DFT results

Q: What does r2SCAN+rVV10 give for a Cr2In(100) slab (space group I4/mmm, no. 139) (thickness t = 9.0 Å)?
A: The density of states within about 0.2 eV of the Fermi energy is 0.647 states/eV per atom.

Q: What does DFT (r2SCAN) give for a neutral H interstitial in MgCr2O4 (space group I41/amd, no. 141) (periodic cell with 28 atoms)?
A: The largest host-atom relaxation distance is 0.430 Å.

Q: What does DFT (r2SCAN) give for S substituting for N in ZrNbCN (space group R3m, no. 160) (x_S = 14.3%)?
A: The density of states within about 0.4 eV of the Fermi energy is 0.324 states/eV per atom.

Q: What does SCAN give for a neutral Rh monovacancy (site 2 of 2) in Rh3IrO8 (space group C2/m, no. 12) (periodic cell with 24 atoms)?
A: The density of states within about 0.4 eV of the Fermi energy is 0.641 states/eV per atom.

Q: What does PET-MAD-S 1.6 (machine-learned potential) give for rock-salt InSe (space group Fm-3m)?
A: The cell volume per atom is 25.2 Å3/atom.

Task: estimate the hybrid DFT (HSE06) result for In3Al3SbP2As3 (space group P31m, no. 157).
Answer: calculated E_gap 1.61 eV

Task: estimate the DFT (PBEsol) result for Cs4HfZrI7Br5 (space group P1, no. 1).
Answer: cell volume per atom 39.8 Å3/atom

Task: estimate the DFT (LDA) result for In substituting for Sn (4-fold site) in Sn3N4 (space group I41/amd, no. 141) (1 out of 12).
Answer: net spin magnetisation per cell 1 Bohr magnetons and maximum spin magnetic moment on a single atom 0.091 Bohr magnetons

Q: What does DFT (PBE) give for Nb2TiC3 (space group Immm, no. 71)?
A: The lattice parameter a is 3.138 Å, the unit cell dimension b is 4.434 Å, the c-axis length is 9.410 Å, the calculated density is 6.841 g cm⁻³, the average nearest-neighbor distance is 2.201 Å and the shortest interatomic contact is 2.194 Å.

Task: estimate the DFT (LDA) result for a GaAlO3(11-20) slab (space group R-3, no. 148) (thickness t = 9.8 Å).
Answer: ionization energy 7.40 eV

Q: What does DFT (LDA) give for a PdAu(11-20) slab (space group R-3m, no. 166) (thickness t = 5.6 Å) (remark: doubtful)?
A: The density of states within about 0.2 eV of the Fermi energy is 1.037 states/eV per atom.

Task: estimate the DFT (LDA) result for O substituting for N (site 3 of 4) in Ti4VCN4 (space group R3m, no. 160) (x_O = 25%).
Answer: density of states within about 0.4 eV of the Fermi energy 0.548 states/eV per atom, DOS spin polarization near EF 4.94 %, net spin magnetisation per cell 0.493 Bohr magnetons and maximum spin magnetic moment on a single atom 0.367 Bohr magnetons

Task: estimate the DFT (PBEsol) result for a tetragonal AgInS2(110) slab (thickness t = 8.2 Å).
Answer: conduction band minimum below the vacuum level 4.63 eV

Q: What does DFT (PBEsol) give for Al2AsP (space group P-4m2, no. 115)?
A: The lattice parameter a is 3.946 Å and the c-axis length is 5.563 Å.

Q: What does DFT (PBEsol) give for a Ga2AlN3(11-20) slab (space group P3m1, no. 156) (thickness t = 7.9 Å)?
A: The average nearest-neighbor distance is 1.871 Å, the slab thickness between the outermost nuclei is 6.452 Å and the shortest interatomic contact is 1.795 Å.

Task: estimate the rev-vdW-DF2 result for CrPS4 (space group C2/m, no. 12).
Answer: maximum spin magnetic moment on a single atom 2.773 Bohr magnetons
Measurements on it find an ordered moment of 2.8 μB (for Cr, 3 K, neutron powder diffraction).

Q: What does DFT (PBE) give for CoPd3Ge2Si2 (space group Pm)?
A: The density of states within about 0.4 eV of the Fermi energy is 0.326 states/eV per atom.

Q: What does PBE+D3(BJ) give for Bi2Sb2S3Te2Se (space group Cm, no. 8)?
A: The electron effective mass m* is 0.16 mₑ.

Task: estimate the GFN1-xTB (tight binding) result for Be4Te3Se (space group P-43m, no. 215).
Answer: BeTe–BeSe mixing energy (F-43m endmembers as reference) 31.60 meV/atom

Q: What does DFT (PBEsol) give for CdSiH6 (space group R-3, no. 148)?
A: The density of states within about 0.4 eV of the Fermi energy is 0.108 states/eV per atom.

Q: What does DFT (PBE) give for a thin film exposing the (100) face of BaSi (thickness: approx. 8 Å)?
A: The lattice parameter a is 4.149 Å, the unit cell dimension b is 12.12 Å, the average nearest-neighbor distance is 2.917 Å and the separation of the outermost nuclei along the surface normal is 4.861 Å.

Q: What does WC give for ZrCo6Si5Ge (space group P6mm, no. 183)?
A: The ZrCo6Ge6–ZrCo6Si6 mixing energy (P6/mmm endmembers as reference) is -8.344 meV/atom.

Task: estimate the rSCAN result for Si substituting for P (next to 4 Ga) in Ga3AlP4 (space group P-4m2, no. 115) (1 out of 16) (remark: doubtful).
Answer: net spin magnetisation per cell 0.267 Bohr magnetons and maximum spin magnetic moment on a single atom 0.045 Bohr magnetons

Task: estimate the DFT (PBE) result for a Sc3AlN4(11-20) slab (space group R-3m, no. 166) (thickness t = 4.7 Å).
Answer: average nearest-neighbor distance 2.063 Å, slab thickness between the outermost nuclei 3.104 Å and shortest interatomic contact 1.898 Å

Q: What does PBE+D3(BJ) give for In2SeS (space group R3m, no. 160)?
A: The cell volume per atom is 27.8 Å3/atom.

Q: What does PBE0@PBE give for rock salt BaSe?
A: The calculated smallest valence-to-conduction band gap at the same k-point is 3.772 eV.
Experimentally, it has a smallest direct gap of 3.66 eV (NaCl type, single crystal, 2 K, direct gap at X point).

Task: estimate the optB88-vdW result for Ti7NbN8 (space group C2/m).
Answer: density of states within about 0.4 eV of the Fermi energy 0.407 states/eV per atom

Q: What does rVV10 give for an isolated sheet of TaSe2 (space group P63/mmc, no. 194) (N = 4 layers)?
A: The density of states within about 0.2 eV of the Fermi energy is 0.815 states/eV per atom.

Q: What does DFT (PBE) give for an isolated sheet of Na2ReI6 (space group R-3, no. 148) (1L)?
A: The maximum spin magnetic moment on a single atom is 2.713 Bohr magnetons.

Task: estimate the DFT (PBEsol) result for TiCo (space group Pm-3m).
Answer: cell volume per atom 12.7 Å3/atom

Task: estimate the DFT (LDA) result for a GeSi3(11-20) slab (space group R3m, no. 160) (H-passivated thin film, t = 7.8 Å).
Answer: conduction band minimum below the vacuum level 3.68 eV

Q: What does DFT (PBEsol) give for a Sc2TiSiO7(010) slab (space group Cm, no. 8) (thickness t = 8.7 Å)?
A: The ionization energy is 6.40 eV.